Simulation summary

- SnPb₅Te₆ (C2/m, #12), +0.75% (100) biaxial strain: N12 energy relative to the unstrained cell 0.620 meV/atom, mean in-plane stress, positive in tension 0.436 GPa
- GeSi₈C (R3m, #160), +1.5% (101̄0) biaxial strain: r2SCAN+SOC volume 18.8 Å³/atom
- FeCoNi4 (Pmm2): hybrid DFT (HSE06) volume 11.3 Å³/atom
- PtS2 (P63mc): HSE06+D3(BJ) computed band gap 1.30 eV; vs lab value: PtS2 (P-3m1): band gap 0.95 eV (layer-type structure)
- Pd₂YGe₂ (I4/mmm, #139): PET-OMat-S (machine-learned potential) volume 18.6 Å³/atom
- In4AsBi3 (Pmm2): DFT (r2SCAN) volume 35.8 Å³/atom
- ZrSiC₂ (P3m1, #156), +2.4% (0001) biaxial strain: PET-OMAD-S (machine-learned potential) energy relative to the unstrained cell 9.848 meV/atom, mean in-plane stress, positive in tension 4.664 GPa
- LaHfC (Pmmn): DFT (r2SCAN) density of states within about 0.2 eV of the Fermi level 0.864 states/eV per atom, Drude plasma energy (mean over directions) 3.124 eV, resistivity times mean free path, ρλ (mean over directions) 16.27 10⁻¹⁶ Ω m²
- IrKS₂ (P3̄m1, #164): PET-MAD-S 1.6 (machine-learned potential) lowest optical phonon at the zone centre (negative if imaginary) 92.66 cm⁻¹
- ordered Ba₀.₅Sr₀.₅CaSi₀.₇₅Ge₀.₂₅ (I4mm, #107): DFT-PBEsol (remark: doubtful: the gap is so narrow that the bands may be crossed or inverted) computed band gap 0.11 eV
- In₇N₃Sb₄ (R3, #146): DFT (LDA) volume 23.8 Å³/atom
- BiTaO4 (I41/a): hybrid DFT (HSE06) computed smallest direct gap 4.836 eV; vs lab value: BiTaO4 (P-1): band gap 2.77 eV (powder, UV-visible diffuse reflectance)
- CuAu-type copper gallium telluride: DFT (r2SCAN) volume 27.3 Å³/atom
- BiAgLi₂F₆ (R3, #146): hybrid DFT (HSE06) computed band gap 5.32 eV
- CsBrF₆ (cesium hexafluorobromate) (R3̄m, #166): hybrid DFT (HSE06) formation energy -1.47 eV/atom
- Pt₂Rh₃Ca₂B₄ (Fmmm, #69): SevenNet-0 (machine-learned potential) (remark: without LO-TO splitting) highest zone-center phonon frequency 584 cm-1
- Cu₃Li₅ (P4/mmm, #123): DFT (r2SCAN) resistivity from phonons at 300 K (in the basal plane) 7.614 μΩ cm, resistivity from phonons at 300 K (along c) 17.76 μΩ cm, electron-phonon coupling constant λ 0.445, electrons' mean free path at 300 K 9.729 nm
- PtTa (P4/nmm, #129): SCAN (remark: doubtful: it includes the strain energy of another functional's geometry) energy relative to the P4/mmm structure 67.33 meV/atom
- NiSrF₆ (R3̄, #148): DFT-PBEsol (remark: without LO-TO splitting) highest zone-center phonon frequency 636 cm-1
- PtS₂Cl₆ (P1̄, #2), under an applied pressure of 2 GPa: HSE06+D3(BJ) (remark: without LO-TO splitting) highest zone-center phonon frequency 530 cm-1
- BaNa₂SiS₄ (I4̄2m, #121): mBEEF hole mass (harmonic mean over directions) 1.421 m_e
- ordered Mg₀.₅Cd₀.₅SiSb₁.₅P₀.₅ (P1, #1): DFT (r2SCAN) hole mass (harmonic mean over directions) 0.202 m_e, highest zone-centre vibration of the computed cell 430.1 cm⁻¹, energy of mixing from MgCdSi2P4 and MgCdSi2Sb4 in the I-4 structure 23.94 meV/atom
- Al₃PtNbTi (Amm2, #38): PBEsol+DMFT largest lasting moment of a d shell in the paramagnet 0.195 μB, largest instantaneous moment of a d shell 1.726 μB, mass enhancement of the quasiparticles 1.147
- ordered CuIn₀.₅Al₀.₅S₂ (I4̄2m, #121), -4.5% uniaxial deformation along [001], cell otherwise fixed: DFT (r2SCAN) energy relative to the unstrained cell 13.65 meV/atom, uniaxial stress, positive in tension -5.066 GPa